First-principles data

According to HSE06, polar lithium osmate has a theoretical least direct gap of 2.00 eV, a density of 8.35 g/cm³ and an energy above competing phases of -55 meV/atom. At the HSE06 level, Au3KSe2 (P-3m1, No. 164) shows a theoretical least direct gap of 2.64 eV, a density of 7.11 g/cm³ and an energy above competing phases of -40 meV/atom. According to PBE, lead(IV) oxide (I4/mmm, No. 139) has a theoretical least direct gap of 0.63 eV. According to r2SCAN+U, H2Mn2O6Ti (C2/m, No. 12) has a theoretical least direct gap of 1.51 eV. According to HSE06, KTeF7 (Cmcm) has a theoretical least direct gap of 5.78 eV. At the HSE06 level, AsClHfO4 (C2/m, No. 12) shows a theoretical least direct gap of 5.15 eV. At the HSE06 level, BaCaSi2N4 (P21) shows a theoretical least direct gap of 4.23 eV. According to r²SCAN, orthorhombic cesium lead trichloride (Pnma, No. 62) has a theoretical least direct gap of 2.82 eV. At the PBE level, sodium bismuth sulfide (Fd-3m, No. 227) shows a theoretical least direct gap of 1.89 eV. When NaBiS2 (alloy, Fm-3m) is measured, the band gap is 1.4 eV (nanostructure, optical absorption). According to HSE06, K2LiLuSb2 (P-4m2) has a theoretical least direct gap of 2.45 eV. At the HSE06 level, TiNb2Br6 (P-1) shows a theoretical least direct gap of 1.31 eV. At the PBE level, CuMn2Na3S4 (I-42m, No. 121) shows a theoretical least direct gap of 1.75 eV.